First-principles data

scheelite NbLaO4, (0 0 1) slab, 11.7 Å slab by r²SCAN => electron affinity χ 2.91 eV
ScCuS2 (space group P3m1), (11-20) surface, 5.6 Å film by PBEsol => electron affinity χ 4.04 eV
Ga2BAs3 (space group P3m1, trigonal), (11-20) slab, 3.9 Å slab by HSE06 => electron affinity χ 3.49 eV
KH2N (space group P42/ncm, tetragonal), (1 0 0) slab, 9.9 Å slab by PBEsol+D3 => electron affinity χ 1.39 eV
ordered In0.5Ga0.5Se (space group P-3m1, trigonal), sheet, number of layers: 4 by PBEsol+D3(BJ) => electron affinity χ 4.83 eV
orthorhombic GeSe, sheet, number of layers: 3 by LDA => electron affinity χ 3.92 eV [measured: GeSe (Pnma): electron affinity = 4.27 eV (ionisation energy less the band gap)]
Ga2NAs (space group R3m), (11-20) surface, 7.2 Å film by PBE (remark: doubtful: the cell isn't fully relaxed) => electron affinity χ 3.73 eV
Al2Ga2PN3 (space group Fmm2, orthorhombic), (1 1 0) slab, 7.2 Å slab by PBE => electron affinity χ 3.83 eV